## BaSi2 (space group P6/mmm)
LDA results
V/N: 23.7 Å^3/atom
lab value: volume 26.87 Å³/atom (diffraction)

## AlCu (space group R-3m), Al(Cu)^0 center, 32-site supercell, μ_Al at the Al-rich limit
PBE results
E_form: 0.01 eV

## TaNb2CN2 (space group Immm)
r2SCAN results
near-Fermi-level density of states (DOS, window half-width ≈ 0.2 eV): 0.405 states/eV per atom

## ordered Sn0.5Si0.5O2 (space group Cmmm)
SevenNet-0 (machine-learned potential) results
V/N: 10.2 Å^3/atom

## HfPdSi (space group Pnma), V(Pd)^0 center, 24-atom host supercell, chemical potentials taken from the elemental phases
PBE results
E_form: 2.70 eV

## LiAuSn2 (10-10) (space group P-3m1), 7.5 Å thick film
r2SCAN results
near-Fermi-level density of states (DOS, window half-width ≈ 0.2 eV): 0.330 states/eV per atom

## vacancy-ordered double perovskite Cs2SnBr6 (space group Fm-3m), (111) surface, 12.5 Å film
PBE+D3 results
remark: doubtful: it includes the strain energy of another functional's geometry
surface energy γ: 0.17 J/m²

## BiBr3, Ti substituting for Bi in a sheet, 12.5% Ti
PBE results
EA: 4.91 eV

## BaSrMoO4 (space group I4mm)
LDA results
near-Fermi-level density of states (DOS, window half-width ≈ 0.4 eV): 0.363 states/eV per atom

## Ca4SiBr4 (space group P-43m)
PBEsol results
mh* (harmonic average over directions): 0.488 mₑ

## HfSnS4 (space group Imma)
LDA results
remark: doubtful: it includes the strain energy of another functional's geometry
formation energy per atom: -1.01 eV per atom

## ordered In0.5Ga0.5Sb (space group P-4m2), V(Ga)^0 center (site 1 of 2), 24-atom simulation cell
PBE results
mean outward displacement of first-shell atoms from the defect site: -0.240 Å
greatest distance moved by any host atom: 0.307 Å

## ordered Sc0.75Al0.25N (010) (space group C2/m), 4.6 Å thick film
CHGNet 0.3.0 (machine-learned potential) results
surface energy γ: 1.72 J/m²

## Ga2AlInO6 (space group R3)
PBEsol results
GaAlO3–GaInO3 mixing energy (R32 endmembers as reference): 3.745 meV/atom
mh* (harmonic average over directions): 1.583 mₑ

## Al6P4SbAs (010) (space group Cm), 11.9 Å thick film
PBE results
remark: doubtful: it includes the strain energy of another functional's geometry
surface energy γ: 0.92 J/m²

## ordered Hg0.5Cd0.5S (space group P6_3mc)
PET-OMat-S+D3(BJ) (machine-learned potential) results
V/N: 25.6 Å^3/atom

## CdH2 (space group Fm-3m)
r2SCAN results
V/N: 10.8 Å^3/atom

## B3 AlAs (110), 10.1 Å thick film
r2SCAN results
remark: doubtful: it includes the strain energy of another functional's geometry
surface energy γ: 0.86 J/m²

## MoSi2-type Au2Al
LDA results
calculated band gap: 0.00 eV
lab value: Au2Al (phase not stated): band gap 0 eV (metallic, no gap)

## ordered Ge0.75Si0.25O2 (space group P2), Bi(Ge) center (site 1 of 3), 1 of 6 replaced
r2SCAN results
lattice parameter a: 4.394 Å
b lattice parameter: 5.346 Å
unit-cell parameter c: 4.835 Å
average distance from the dopant site to its 6 nearest neighbors: 2.155 Å
relative variation of the volume per atom: 7.732 %

## CuSe2 (space group Pnnm), (100) surface, 10.1 Å film
PBE results
near-Fermi-level density of states (DOS, window half-width ≈ 0.2 eV): 0.618 states/eV per atom

## NiSe2 (space group Pa-3), B substituting for Se, 1 in 16
PET-OMAD-S (machine-learned potential) results
substitutional energy: 2.04 eV

## SiS2 (space group P2_1/c), two-dimensional crystal, 2 monolayers
PBE+D3 results
calculated minimum direct energy gap: 3.205 eV

## hexagonal Fe2P
optB88-vdW results
maximum atom-resolved spin moment: 2.054 Bohr magnetons
lab value: ordered moment 2.2 μB (for Fe, the largest, at the site with five P neighbours, by neutron diffraction)

## InGa2AlP4 (space group Pm)
HSE03 results
calculated band gap: 1.74 eV

## ordered Si1.5Ge0.5C (11-20) (space group P3m1), 4.9 Å thick film
PBEsol results
mean nearest-neighbour distance: 1.899 Å
film thickness t from the outermost nuclear positions: 4.488 Å
minimum nearest-neighbour distance: 1.377 Å

## Pt2GeSi (space group Pmc21)
r2SCAN results
near-Fermi-level density of states (DOS, window half-width ≈ 0.4 eV): 0.247 states/eV per atom

## PbSi5C6 (10-10) (space group P31m), 14.4 Å thick film
PBEsol results
remark: doubtful: it includes the strain energy of another functional's geometry
surface energy γ: 2.54 J/m²

## NiAs-type NiBi (space group P63/mmc), (10-10) surface, 14.5 Å film
PBE results
mean nearest-neighbour distance: 2.650 Å
film thickness t from the outermost nuclear positions: 13.03 Å
minimum nearest-neighbour distance: 2.569 Å

## Li2ClF (110) (space group P4/mmm), 4.8 Å thick film
PBE results
remark: doubtful: the cells may differ in a second way, such as a distortion that only some of them made, so their differences needn't come from the stated change
calculated band gap: 6.32 eV

## rock salt PbTe (001), 6.4 Å thick film
PBEsol results
mean nearest-neighbour distance: 2.991 Å
film thickness t from the outermost nuclear positions: 3.310 Å
minimum nearest-neighbour distance: 2.991 Å

## CoPdNi (11-20) (space group P3m1), 3.9 Å thick film
PBEsol results
workfunction: 4.70 eV